Computed values

## HfTa3C4 [C2/m]
DFT (r2SCAN) results
energy of formation: -0.87 eV per atom

## manganese telluride (MnTe) [#166]
DFT-PBEsol results
remark: doubtful
energy of formation: 0.03 eV per atom
experimental value: MnTe (P63/mmc): formation enthalpy -26.6 kcal/mol (298 K, calorimetry)

## ordered In0.75Ga0.25As [#160]
DFT-PBE results
energy of formation: -0.25 eV per atom

## YScIn4As5N [#156]
PET-OMat-S (machine-learned potential) results
energy of formation: -0.33 eV per atom

## Mn2SbP2 [#194]
vdW-DF2 results
remark: doubtful: it includes the strain energy of another functional's geometry
energy of formation: 0.28 eV per atom

## Al4Ni3 [#12]
DFT (LDA) results
remark: doubtful: it includes the strain energy of another functional's geometry
energy of formation: -0.54 eV per atom

## SnSSe, 2D sheet
PET-MAD-S 1.6 (machine-learned potential) results
energy of formation: -0.44 eV per atom

## tungsten phosphide (WP) [#186]
PET-OMat-S (machine-learned potential) results
energy of formation: 0.08 eV per atom

## AlInN2 [P-4m2]
revPBE results
energy of formation: -0.57 eV per atom

## Pt5W2Ta3 [#123]
WC results
energy of formation: -0.46 eV per atom

## Zn2SSe [R-3m]
PET-MAD-S 1.6 (machine-learned potential) results
energy of formation: -0.62 eV per atom

## ordered ZnGa0.5Al1.5O4 [#166]
WC results
energy of formation: -2.63 eV per atom

## Zn4Cd3CuO8 [#8]
MACE-MPA-0 (machine-learned potential) results
energy of formation: -1.25 eV per atom

## SnPbCl6 [#51]
optB88-vdW results
energy of formation: -1.01 eV per atom

## CdZr [#129]
LAK results
energy of formation: -0.09 eV per atom

## ScTlF4 [#123]
DFT (LDA) results
energy of formation: -3.34 eV per atom

## TaW3Si5 [#8]
MACE-MPA-0 (machine-learned potential) results
energy of formation: -0.24 eV per atom

## ordered Sc0.5Al0.5N [#166]
DFT-PBE results
energy of formation: -1.49 eV per atom

## Ti2SnBa3O9 [#123]
DFT-PBEsol results
energy of formation: -2.86 eV per atom

## Co8Ge5Si3 [R3]
SevenNet-0 (machine-learned potential) results
energy of formation: -0.37 eV per atom

## ordered ReS0.5Te1.5 [#156]
rSCAN results
remark: doubtful: it includes the strain energy of another functional's geometry
energy of formation: 0.08 eV per atom

## In2PBi [#156]
DFT-PBEsol results
energy of formation: 0.02 eV per atom

## SbGa2AlP4 [#115]
MACE-MPA-0 (machine-learned potential) results
energy of formation: -0.25 eV per atom

## K2CrI6O18 [P-1]
PBE+U results
energy of formation: -1.16 eV per atom

## potassium iodate (KIO3) [#1]
DFT-PBE results
energy of formation: -0.89 eV per atom
experimental value: formation enthalpy -501.4 kJ/mol (298 K)

## BiAg3S3 [#161]
DFT (LDA) results
remark: doubtful: it includes the strain energy of another functional's geometry
energy of formation: -0.15 eV per atom

## AgNi [#221]
TPSS results
remark: doubtful: it includes the strain energy of another functional's geometry
energy of formation: 0.32 eV per atom

## In3Pt2 [#164]
DFT-PBEsol results
remark: doubtful: it includes the strain energy of another functional's geometry
energy of formation: -0.48 eV per atom

## InKH2O2 [#6]
PBE+D3(BJ) results
remark: doubtful: it includes the strain energy of another functional's geometry
energy of formation: -1.12 eV per atom

## CrB-type CaSi [Cmcm]
PBE+D3(BJ) results
energy of formation: -0.59 eV per atom
experimental value: formation enthalpy -99.21 kJ/mol (powder, 298 K, Knudsen effusion mass spectrometry and microbalance)

## PbSc2B2Se7 [R32]
vdW-DF-cx results
remark: doubtful: it includes the strain energy of another functional's geometry
energy of formation: -0.59 eV per atom

## Fe6AgP4 [P-6m2]
DFT-PBE results
energy of formation: -0.39 eV per atom